formula	space group	system	theory	remark	result	lab value
MgY2In9	P4/mmm	neutral In vacancy (site 1 of 4), 24-atom cell	r²SCAN	-	average outward relaxation of the first-neighbor shell around the defect -0.067 Å; maximum displacement of a host atom from its unrelaxed position 0.161 Å	-
NbPtGe(11-20) slab	P-6m2, hexagonal	8.6 Å thick layer	PBEsol	-	calculated bandgap 0.00 eV	bulk NbPtGe (Pnma): band gap 0 eV (metallic, no gap)
Y3Cu2(110) slab	Cmmm, orthorhombic	12.7 Å thick layer	LDA	-	density of states within about 0.2 eV of the Fermi energy 1.151 states/eV per atom	-
GeSiCSn	Pmc21, orthorhombic	Bi substitutional on Sn (Bi(Sn)), sublattice concentration 1/8	HSE06	-	substitution energy 1.38 eV	-
mercury sulfide(100) slab	P42/mnm, tetragonal	14.3 Å thick layer	r²SCAN	-	E_vac − E_CBM 5.18 eV	-
Y4Ga2N	-	thin film exposing the (001) face, with a thickness of about 15 Å, orientation given in the ordered crystal's own axes	r²SCAN	-	density of states within about 0.2 eV of the Fermi energy 0.478 states/eV per atom	-
Ge3As2P	C2/m	sheet, 1 layer	LDA	doubtful: it includes the strain energy of another functional's geometry	E_f 0.05 eV atom⁻¹	-
lithium hexafluorotitanate	P-31m, trigonal	O substitutional on F (O(F)), O doping level: 5.56%	PBEsol+SOC	-	net spin magnetisation per cell 1 Bohr magnetons; maximum local spin moment 0.710 Bohr magnetons; maximum absolute local orbital moment 0.005 Bohr magnetons	-